Computed values

GFN1-xTB (tight binding) predicts that Co3NiSi8 (space group Pmmm) (+3% uniaxial strain along [001]) has a strain energy per atom of 4.098 meV per atom and an applied uniaxial stress (σ > 0 for tension) of 3.369 GPa.
r²SCAN predicts that Ba3CoVO7 (space group Aea2) has a maximum local spin moment of 2.790 μ_B.
Experiment gives unstrained GeO2 (rutile, P42/mnm) a band gap of 4.68 eV. PBEsol gives rutile GeO2 (space group P42/mnm) (-1.2% biaxial strain in the (001) plane) a calculated minimum direct energy gap of 1.684 eV.
r²SCAN gives Cu3V2FeO6 (space group C2/m) a maximum local spin moment of 4.070 μ_B.
WC gives Mg2HfSnO6 (space group P4/mmm) (remark: doubtful: it includes the strain energy of another functional's geometry) a formation energy of -2.1 eV per atom.
r²SCAN+D4 predicts that Ga2Se2Te (space group R3m) has a DOS within ~0.2 eV of EF of 0.259 states/eV per atom.
r²SCAN predicts that Ru2GeSi (space group P21) has a bulk elastic modulus of 202 GPa.
In experiments on MoSSe (P3m1), the optical gap is 1.68 eV (film, 1 layer, photoluminescence). LDA gives MoSSe (space group P-6m2) (at 3 GPa) a calculated band-gap energy of 0.5 eV.
Stillinger-Weber (force field) predicts that Hg3Se2Te (space group P63mc) has a lowest zone-center optical phonon frequency (negative if imaginary) of 19.92 cm^-1.
PBEsol predicts that YFe3GaBi (space group P-6m2) (remark: not the ground state) has a formation energy of 0.0 eV per atom.
rev-vdW-DF2 predicts that ScGe2SbTe5 (space group P3m1) has an electron band mass of 0.38 mₑ.
r²SCAN+rVV10 gives NaH2As3O9 (space group P-1) (-0.5% biaxial strain in the (001) plane) an electron band mass of 0.51 mₑ.
Experimentally, SrZrO3 (Pnma) has a volume of 13.79 Å³/atom (diffraction). r²SCAN gives cubic perovskite SrZrO3 an atomic volume of 14 A^3/atom.
Experiment gives CdSb (Pbca) a = 6.471, b = 8.253, c = 8.526 Å (quoted from Almin, on the paper's own axes). Experiment gives unstrained CdSb (Pbca) a density of 6.66 g/cm³. PBE gives CdSb (space group Pbca) (+0.5% biaxial strain in the (001) plane) a unit cell dimension a of 6.634 Å, a lattice parameter b of 8.456 Å, a unit cell dimension c of 8.686 Å, a ρ of 6.384 g cm⁻³, an average nearest-neighbour interatomic distance of 2.858 Å and a minimum distance from Sb to its nearest neighbors of 2.856 Å.
PBEsol gives MgPbSSe (space group R3m) (-2.4% biaxial strain in the (11-20) plane) an electron band mass of 0.26 mₑ.
PET-OMAD-S (machine-learned potential) predicts that Ti3TaSi2Ge2 (space group Pmmm) (remark: without LO-TO splitting) has a highest phonon wavenumber at q = 0 (without LO–TO splitting) of 377 cm^-1.
PET-OMAD-S (machine-learned potential) predicts that Pb2CGe (space group Pmn21) (remark: without LO-TO splitting) has a highest phonon wavenumber at q = 0 (without LO–TO splitting) of 469 cm^-1.
WC gives SrAl2HfO6 (space group Imm2) a calculated band-gap energy of 4.1 eV.
rev-vdW-DF2 gives ZrTiGe2 (space group R-3m) (-0.8% uniaxial strain along [0001]) a DOS within ~0.2 eV of EF of 0.262 states/eV per atom, a strain energy per atom of 0.083 meV per atom and an applied uniaxial stress (σ > 0 for tension) of -0.306 GPa.
PBE predicts that SrCd2As2 (space group P-3m1) (remark: doubtful: the gap is so narrow that the bands may be crossed or inverted) has a calculated minimum direct energy gap of 0.127 eV.
PBE predicts that GeSi4C4Sn (space group R3m) has an atomic volume of 13 A^3/atom.
PBE predicts that Ga3As2P (space group I-4m2) has a VRH shear modulus G of 44.02 GPa, a Young's modulus E in the Hill approximation of 108.0 GPa, an elastic tensor component C11 of 132.1 GPa, an elastic tensor component C12 of 20.63 GPa and an elastic tensor component C13 of 45.05 GPa.
PBE predicts that SnGeSb4S8 (space group Cm) has a formation energy of -0.2 eV per atom.
PET-MAD-S 1.6 (machine-learned potential) predicts that TeMoO6 (space group P4/mmm) (at 2.5 GPa) has an atomic volume of 13 A^3/atom.
MACE-MPA-0 (machine-learned potential) predicts that Ag3Zn3Ga2 (space group P-6m2) has a VRH shear modulus G of 18.04 GPa, a Young's modulus E in the Hill approximation of 49.71 GPa, an elastic tensor component C11 of 84.60 GPa, an elastic tensor component C12 of 51.51 GPa, an elastic tensor component C13 of 61.06 GPa and an elastic tensor component C33 of 104.6 GPa.
WC gives LiAgTaNbO6 (space group C2) a calculated band-gap energy of 2.3 eV.
SevenNet-0 (machine-learned potential) gives Fe2Co3Ag3 (space group P4mm) (-1.2% uniaxial strain along [100]) an atomic volume of 14 A^3/atom.
MACE-MPA-0 (machine-learned potential) gives Mg2AsI (space group R3m) (+3% uniaxial strain along [11-20], other dimensions held) (remark: without LO-TO splitting) a highest phonon wavenumber at q = 0 (without LO–TO splitting) of 317 cm^-1.
r²SCAN gives Y3Sc4N7 (space group Cm) an atomic volume of 13 A^3/atom.
r²SCAN gives CsPtNiF5 (space group Imma) a total magnetic moment per atom of 0.0 Bohr magnetons per atom.
PBE+D3(BJ) predicts that SnZrGe2Se8 (space group Pmm2) (at 2 GPa) has an atomic volume of 23 A^3/atom.
PBE+D3 predicts that In3AlN4 (space group Pm) (-1.5% biaxial strain in the (100) plane) has an electron band mass of 0.09 mₑ.